1. Co2Ti5 [C2/c], -1% uniaxial strain along [010]: r2SCAN volume 15.2 Å^3/atom
2. phenanthrene (C14H10): rVV10 hole effective mass (harmonic mean over directions) 2.050 m_e
3. Nb6AlGa [Pm-3]: r2SCAN a-axis lattice constant 5.168 Å, calculated density 7.869 g cm⁻³, mean nearest-neighbour distance 2.631 Å
4. AuNi2Fe [R-3m], +0.75% biaxial strain in the (0001) plane: r2SCAN volume 13.1 Å^3/atom
5. Sn2BiNi4Sb [I4/mmm]: PBEsol lowest zone-center optical phonon frequency (negative if imaginary) -91.06 cm-1
6. KHf2PbO6 [C2/c]: MACE-MPA-0 (machine-learned potential) Hill-averaged shear modulus GH 23.53 GPa, Young's modulus (Voigt–Reuss–Hill average) 59.92 GPa, ν_VRH 0.273, longitudinal sound velocity vl (polycrystalline) 3.426 km s⁻¹, transverse acoustic velocity vT in polycrystalline form 1.914 km s⁻¹, Debye temperature from elastic wave velocities 241.7 K
7. RhCuIn3 [I4mm]: BEEF-vdW volume 19.8 Å^3/atom
8. NiAs-type NbS, started as NiAs type: LDA volume 14.9 Å^3/atom; vs experimental value: volume 15.42 Å³/atom (diffraction)
9. K2NiF4-type Ca2GeO4 [I4/mmm]: HSE06 volume 11.7 Å^3/atom; vs experimental value: Ca2GeO4 (Pnma): volume 14.46 Å³/atom (295 K, diffraction)
10. Kr [P6_3/mmc], +1% uniaxial strain along [1-100]: LDA hole effective mass (harmonic mean over directions) 1.506 m_e
11. Ga3B2SbN3As3 [P31m], at 1.5 GPa: PBEsol+D3(BJ) calculated bandgap 0.00 eV
12. orthorhombic-I ZrO2 [Pbca], +1.5% shear strain between [010] and [001]: PBEsol hole effective mass (harmonic mean over directions) 1.954 m_e, strain energy 0.980 meV atom⁻¹, shearing stress 1.881 GPa
13. FeMn2Sr3O9 [P3m1]: r2SCAN magnetization M 0.27 Bohr magnetons per atom
14. TaFeBa2O6 [P4/mmm], +1.6% biaxial strain in the (001) plane, other dimensions held: HSE06 (remark: not the ground state) maximum atom-resolved spin moment 4.241 μB
15. CO2 [Fm-3m]: WC mean density of states in a window of roughly ±0.2 eV centred on EF 0.677 states/eV per atom, mean Fermi speed 3.963 10⁵ m/s
16. Y2Ag2MgGa2 [P1], Cm order: PET-OMat-S (machine-learned potential) volume 21.3 Å^3/atom
17. Bi3Se4 [R-3m], -3% biaxial strain in the (0001) plane: r2SCAN+D3(BJ) mean density of states in a window of roughly ±0.2 eV centred on EF 0.436 states/eV per atom, mean in-plane stress (negative in compression) -1.855 GPa
18. GeSb4S7 [P-3m1]: EV93 hole effective mass (harmonic mean over directions) 0.529 m_e
19. wurtzite HgS: Stillinger-Weber (force field) volume 25.1 Å^3/atom; vs experimental value: HgS (F-43m): volume 25.05 Å³/atom (diffraction)
20. YRbO2 [R-3m], +2.25% shear strain between [11-20] and [1-100]: HSE06@PBE calculated minimum vertical band gap 5.439 eV
21. NiSnN2 [I-42d]: r2SCAN volume 12.8 Å^3/atom
22. ZnAlNSe [R3m]: MACE-MPA-0 (machine-learned potential) E_form -0.64 eV atom⁻¹
23. InBa2 [P-62m]: WC volume 43.1 Å^3/atom
24. CoNi6Si7 [P4/mmm]: MACE-MPA-0 (machine-learned potential) volume 11.0 Å^3/atom